First-principles data

Calculations on NiPS₃ in C2/m, no. 12 ((001) in-plane biaxial strain of +3%, no out-of-plane cell relaxation) with PBE+D3(BJ) yield a mean distance to the closest neighbouring atom of 2.137 Å, a min. P–1NN distance of 2.058 Å and a d_max from P to its first coordination shell of 2.169 Å.

Calculations on wurtzite GaP with DFT (PBE) yield a m_h* (harmonic average over directions) of 0.241 m_0. In the lab, GaP (F-43m) shows a hole mass of 0.67 m_e (300 K).

Calculations on alpha-CsPbI₃ with DFT (r2SCAN) yield an atomic volume of 51.2 Å³/atom. Experimentally, CsPbI3 (Pnma) has a volume of 44.39 Å³/atom (293 K, diffraction).

With DFT (PBEsol), we obtain for In3GaO6 in R3 (-1% biaxial strain in the (0001) plane) a CBM effective mass of 0.17 m_0.

Calculations on HfZrN in Cmmm with DFT (LDA) yield a density of states N(E) averaged over approximately E_F ± 0.2 eV of 0.470 states/eV per atom.

With BLYP, we obtain for AlW₃ in R3̄m, no. 166 a density of states N(E) averaged over approximately E_F ± 0.2 eV of 0.682 states/eV per atom and a ⟨v_F⟩ of 4.627 10⁵ m/s.

With MACE-MPA-0 (machine-learned potential), we obtain for WMoN2 in P3m1 a bulk elastic modulus of 203 GPa.

With PW91, we obtain for CuInO2 in P3m1 (remark: doubtful: it includes the strain energy of another functional's geometry) a formation enthalpy of -0.96 eV atom⁻¹.

With optB86b-vdW, we obtain for InAlO₃ in R32, no. 155 (remark: doubtful: it includes the strain energy of another functional's geometry) a formation enthalpy of -2.44 eV atom⁻¹.

With PET-OMat-S (machine-learned potential), we obtain for a sheet of GaS (biaxial in-plane strain ε = +4.8%) (remark: without LO-TO splitting) a maximum zone-center phonon frequency (no LO-TO splitting) of 313 cm-1.

Calculations on PbSnSe2 in R-3m with DFT (PBE) (remark: without LO-TO splitting) yield a maximum zone-center phonon frequency (no LO-TO splitting) of 136 cm-1.

With DFT (PBE), we obtain for InGaPSb in Pmm2, no. 25 (biaxial ε_∥ = -1.2%, (100) plane) a d_max from Sb to its first coordination shell of 2.789 Å and a perpendicular strain ε_⊥ along the (100) normal of 0.758 %.

With SevenNet-l3i5 (machine-learned potential), we obtain for CuWMoAl in F4̄3m, no. 216 a min. optical phonon freq. at Γ (imag. as negative) of 112.6 cm-1.

Calculations on Ag₂ZnSnS₄ in I4̄2m, no. 121 ([110]–[001] shear strain: +5.4%) with SevenNet-l3i5+D3(BJ) (machine-learned potential) (remark: without LO-TO splitting) yield a maximum zone-center phonon frequency (no LO-TO splitting) of 324 cm-1.

Calculations on TiBiFe₂O₆ in R3, no. 146 (biaxial ε_∥ = +1.5%, (0001) plane) with DFT (PBEsol) yield a calculated VBM–CBM gap of 0.00 eV.

With hybrid DFT (HSE06), we obtain for Li₅PS₄Cl₂ in Amm2, no. 38 (uniaxially strained by +1.5% along [010], zero transverse strain) a calculated minimum direct band gap of 4.091 eV.

Calculations on ZrAl3-type Pd₃Tl in I4/mmm, no. 139 with MS2 yield an atomic volume of 16.2 Å³/atom.

Calculations on Cs₂PdI₂F₄ in C2/m, no. 12 (under uniaxial strain of +1% in the [010] direction) with DFT (PBE) yield a cell parameter a of 10.90 Å, a lattice constant b of 7.451 Å, a c lattice constant of 8.833 Å, a ρ of 4.024 g/cc, a mean distance to the closest neighbouring atom of 2.412 Å and a min. Pd–1NN distance of 1.984 Å.

Calculations on Ta₂TiNbV₂C₄ in Pm, no. 6 with DFT (PBE) yield a ρ of 9.130 g/cc, a mean distance to the closest neighbouring atom of 2.126 Å, a cell parameter a of 5.339 Å, a lattice constant b of 3.084 Å, a c lattice constant of 7.423 Å and a ∠(a, c) of the conventional cell of 103.8 deg.

With PET-OMat-S (machine-learned potential), we obtain for LaCd₂Ge₂ in P3̄m1, no. 164 an elastic stiffness constant C44 of 10.53 GPa, a Poisson's ratio from the Hill-averaged bulk and shear moduli of 0.353, a polycrystalline longitudinal elastic wave velocity v_l of 3.458 km s⁻¹, a polycrystalline shear wave velocity of 1.649 km s⁻¹ and an elastic Debye temperature θ_D of 187.8 K.

Calculations on 2H-SnS₂ in P3̄m1, no. 164 (under uniaxial strain of +1% in the [11̄00] direction) with PET-MAD-S 1.6+D3(BJ) (machine-learned potential) (remark: without LO-TO splitting) yield a maximum zone-center phonon frequency (no LO-TO splitting) of 351 cm-1. Measurements on unstrained SnS2 (P-3m1) find a highest zone-centre phonon of 339 cm⁻¹ (single crystal, room-temperature far-infrared reflectivity).

With PET-OMat-S (machine-learned potential), we obtain for YGa₂AlN₄ in Pm, no. 6 a min. optical phonon freq. at Γ (imag. as negative) of 118.5 cm-1.

Calculations on MgBi₂TiO₆ in R3̄, no. 148 (biaxial ε_∥ = -3%, (0001) plane) with vdW-DF yield an E(ε) − E(0) of 19.80 meV per atom and an average in-plane stress (tensile positive) of -8.542 GPa.

Calculations on Mo₄InS₈ in F4̄3m, no. 216 with DFT (PBEsol) (remark: doubtful) yield an avg. NN distance at the In site (4 neighbors) of 2.411 Å.